First-principles data

Ag12InSn2 (I4/m)
functional: PET-OMat-S (machine-learned potential)
Debye characteristic temperature from elastic data: 163.7 K

B4NP2As (Cm)
functional: DFT (PBEsol)
Debye characteristic temperature from elastic data: 830.5 K

PbGeSi16C2 (Cm)
functional: SevenNet-0 (machine-learned potential)
Debye characteristic temperature from elastic data: 362.5 K

Mg6SSe5 (C2/m)
functional: r2SCAN meta-GGA
Debye characteristic temperature from elastic data: 423.7 K

Ca4Po3Te (Pm-3m)
functional: HSE06 hybrid DFT
Debye characteristic temperature from elastic data: 207.2 K

Ca2Mn2P2N (C2/m)
functional: DFT (PBEsol)
Debye characteristic temperature from elastic data: 497.1 K

CuBSTe (I212121)
functional: r2SCAN meta-GGA
Debye characteristic temperature from elastic data: 370.5 K

SrCuSb (P63/mmc)
functional: DFT (PBEsol)
Debye characteristic temperature from elastic data: 277.7 K
experiment: Debye temperature = 279 K (polycrystal, from elastic constants, from room-temperature ultrasonic sound velocities)